Computed values

At the SCAN level, La3B2C2N2 in C2/m (remark: doubtful: it includes the strain energy of another functional's geometry) shows a formation energy of -0.97 eV/atom.

At the PET-MAD-S 1.6 (machine-learned potential) level, In6Mg2N in Fm-3m shows a formation energy of 0.16 eV/atom.

At the PBEsol level, SnCdAu2S4 in Pmn21 shows a formation energy of -0.23 eV/atom.

At the HSE06 level, Ag3Ni12Co in P4/mmm (remark: doubtful: it includes the strain energy of another functional's geometry) shows a formation energy of 0.18 eV/atom.

At the PBEsol level, Al2FeB2 in P4/mbm shows a formation energy of -0.24 eV/atom.

According to MS0, Cd6Na3Rb3AsP5 in P31m (remark: doubtful: it includes the strain energy of another functional's geometry) has a formation energy of -0.34 eV/atom.

At the MACE-MPA-0 (machine-learned potential) level, VSe2 in P63mc (remark: doubtful: it includes the strain energy of another functional's geometry) shows a formation energy of -0.69 eV/atom.

At the RPA@r²SCAN level, rutile-type PdF2 (initial symmetry Pnnm) shows a formation energy of -1.05 eV/atom. Experimentally, it has a formation enthalpy of -495 kJ/mol (at 298 K, by solution calorimetry).

According to SevenNet-0 (machine-learned potential), FeTi2Si2 in Immm has a formation energy of -0.77 eV/atom.

According to HSE06, CdZn2Ca3S3Se3 in Cm has a formation energy of -1.40 eV/atom.

At the PBEsol level, Sr4As2O in I4mm shows a formation energy of -1.65 eV/atom.

According to vdW-DF2, CBr2OS in P21/c has a formation energy of -0.53 eV/atom.

According to HSE06, LuS2 in P21/c (remark: doubtful: it includes the strain energy of another functional's geometry) has a formation energy of -1.77 eV/atom.

At the r²SCAN+rVV10 level, Mn4YLaSi4 in Cmmm shows a formation energy of -0.61 eV/atom.

At the PBEsol level, Ti2SiC in P63/mmc shows a formation energy of -0.88 eV/atom.

At the PET-OMat-S (machine-learned potential) level, CeSb5 in C2/m shows a formation energy of -0.27 eV/atom.